DFT results

WC run on hexagonal LiSrAs (space group P6₃/mmc, #194) finished: average volume per atom = 23.3 Å^3/atom [lab value: LiSrAs (Pnma): volume = 23.13 Å³/atom (295 K, diffraction)]
BEEF-vdW run on MoAg2 (space group R-3m) finished: average volume per atom = 17.3 Å^3/atom
hybrid DFT (HSE06) run on trigonal Ti₂VC₃ (space group P-3m1, #164) finished: average volume per atom = 9.5 Å^3/atom
PET-OMat-S (machine-learned potential) run on monoclinic yttrium sulfide (Y₂S₃) (space group C2/m, #12) finished: average volume per atom = 26.0 Å^3/atom [lab value: Y2S3 (P21/m): volume = 23.57 Å³/atom (293 K, diffraction)]
r²SCAN+rVV10 run on trigonal TaCo₂P₂ (space group P-3m1, #164) finished: average volume per atom = 12.9 Å^3/atom
PET-OMat-S (machine-learned potential) run on rhombohedral C₇Si (space group R3m, #160) finished: average volume per atom = 6.8 Å^3/atom
r²SCAN+SOC run on YHfCu2 (space group P4/mmm) finished: average volume per atom = 18.7 Å^3/atom
PET-OMat-S (machine-learned potential) run on orthorhombic K₂PbSb₂ (space group Ibam, #72) finished: average volume per atom = 43.1 Å^3/atom
revTPSS run on cubic Pd₃Cd (space group Pm-3m, #221) finished: average volume per atom = 15.5 Å^3/atom
hybrid DFT (HSE06) run on In2Ga2NSb3 (space group Cm), at 3 GPa finished: average volume per atom = 25.0 Å^3/atom
DFT (PBEsol) run on zinc-blende cadmium sulfide (space group F-43m, #216) finished: average volume per atom = 24.7 Å^3/atom [lab value: volume = 24.81 Å³/atom (diffraction)]
PET-OMat-S (machine-learned potential) run on trigonal GeSi₂ (space group P-3m1, #164), (0001) biaxial strain, ε = -3% finished: average volume per atom = 20.4 Å^3/atom
TM run on cubic LiHfRhPb (space group F-43m, #216) finished: average volume per atom = 16.8 Å^3/atom
DFT (PBEsol) run on rhombohedral In₃BPSb₃ (space group R3m, #160) finished: average volume per atom = 27.9 Å^3/atom
DFT (PBEsol) run on α-tin (space group Fd-3m, #227) finished: average volume per atom = 35.0 Å^3/atom [lab value: volume = 34.19 Å³/atom (diffraction)]
DFT (r2SCAN) run on rhombohedral NiRhF₆ (space group R-3, #148), (0001) biaxial strain, ε = +1.2% finished: average volume per atom = 11.9 Å^3/atom